Computed values

At the GGA-PBEsol level, Ti3CrN4 (#221) shows a formation energy per atom of -1.62 eV atom⁻¹.

At the rev-vdW-DF2 level, an isolated sheet of CuSnO2 (#99) (1 layer) shows a formation energy per atom of -0.90 eV atom⁻¹.

At the GGA-PBEsol level, Ga4AlAs5 (#82) shows a formation energy per atom of -0.33 eV atom⁻¹.

At the GGA-PBE level, HfZrSe4 (#119) (remark: doubtful: it includes the strain energy of another functional's geometry) shows a formation energy per atom of -1.18 eV atom⁻¹.

According to PBE+D3(BJ), HfSnSe4 (#12) has a formation energy per atom of -0.80 eV atom⁻¹.

At the GGA-PBE level, Si5C (Imm2) (remark: doubtful: it includes the strain energy of another functional's geometry) shows a formation energy per atom of 0.13 eV atom⁻¹.

According to rev-vdW-DF2, TaW3Se8 (#25) has a formation energy per atom of -0.59 eV atom⁻¹.

At the GGA-PBEsol level, CoNi2Si6 (#71) shows a formation energy per atom of -0.52 eV atom⁻¹.

According to GGA-PBE, InB3N2P2 (Cm) (remark: doubtful: it includes the strain energy of another functional's geometry) has a formation energy per atom of -0.10 eV atom⁻¹.

According to GGA-PBEsol, InAlO3 (#155) has a formation energy per atom of -2.42 eV atom⁻¹.

At the PBEsol+D3(BJ) level, PbZnSSe (#156) (remark: doubtful: it includes the strain energy of another functional's geometry) shows a formation energy per atom of -0.45 eV atom⁻¹.

At the r2SCAN+SOC level, Ru2PSb (#31) (remark: doubtful: it includes the strain energy of another functional's geometry) shows a formation energy per atom of -0.28 eV atom⁻¹.

At the vdW-DF-cx level, an isolated sheet of P-copper tungsten sulfide (1 layer) (remark: doubtful: it includes the strain energy of another functional's geometry) shows a formation energy per atom of -0.42 eV atom⁻¹.

At the r²SCAN level, Pt2SSe2Te (#156) (remark: doubtful: it includes the strain energy of another functional's geometry) shows a formation energy per atom of -0.40 eV atom⁻¹.

According to PET-OMat-S+D3(BJ) (machine-learned potential), Y2Sc2AlGaN6 (#5) has a formation energy per atom of -1.47 eV atom⁻¹.

According to r2SCAN+rVV10, WMoO6 (#31) has a formation energy per atom of -2.16 eV atom⁻¹.

At the SevenNet-0 (machine-learned potential) level, Ru3Co2NiAl6 (P-3m1) shows a formation energy per atom of -0.69 eV atom⁻¹.

According to GGA-PBE, HgIrO3 (#63) has a formation energy per atom of -0.46 eV atom⁻¹.

At the SevenNet-l3i5 (machine-learned potential) level, strontium hafnium oxide (#127) shows a formation energy per atom of -3.39 eV atom⁻¹. When SrHfO3 (Pnma) is measured, the formation enthalpy is -1784 kJ/mol (298 K, Kubaschewski's thermochemical tables).

At the PET-OMAD-S (machine-learned potential) level, molybdenum monophosphide (#194) shows a formation energy per atom of -0.67 eV atom⁻¹.

At the GGA-PBE level, Co3Ge2 (#187) (remark: doubtful: it includes the strain energy of another functional's geometry) shows a formation energy per atom of -0.10 eV atom⁻¹.

At the GGA-PBE level, InGaScAlO6 (#146) (remark: doubtful: it includes the strain energy of another functional's geometry) shows a formation energy per atom of -2.39 eV atom⁻¹.

At the GGA-PBEsol level, CoPtNi (P3m1) shows a formation energy per atom of 0.01 eV atom⁻¹.

According to GGA-PBE, CaB2C2 (I4/mcm) has a formation energy per atom of -0.38 eV atom⁻¹.

According to GGA-PBEsol, PbCdS2O6 (#6) has a formation energy per atom of -1.30 eV atom⁻¹.

According to PET-OMat-S (machine-learned potential), Mg6Te5Se (#157) has a formation energy per atom of -0.94 eV atom⁻¹.

According to RPBE, NbWMo2S8 (#6) (remark: doubtful: it includes the strain energy of another functional's geometry) has a formation energy per atom of -0.82 eV atom⁻¹.

According to revPBE, GaPN2O (#8) has a formation energy per atom of -0.74 eV atom⁻¹.

At the PBEsol+D3(BJ) level, an isolated sheet of InSbSTe2 (#160) (1 layer) shows a formation energy per atom of -0.10 eV atom⁻¹.

According to PET-OMat-S (machine-learned potential), Fe5NiC2 (#5) has a formation energy per atom of 0.04 eV atom⁻¹.

At the GGA-PBE level, La9Pd4Pt2 (#1) (remark: doubtful: it includes the strain energy of another functional's geometry) shows a formation energy per atom of -0.74 eV atom⁻¹.

At the GGA-PBE level, Pb2TeS (#166) shows a formation energy per atom of -0.46 eV atom⁻¹.